First-principles data

Formula & Symmetry & Method & Volume [Å³/atom] & measured \\
\hline
SiGeO$_{4}$ & Pnc2, No. 30 & rigid-ion Morse (force field) & 9.1 & - \\
orthorhombic SiS2 & Ibam & PBE+D3(BJ) & 23.6 & volume 24.65 Å³/atom (diffraction) \\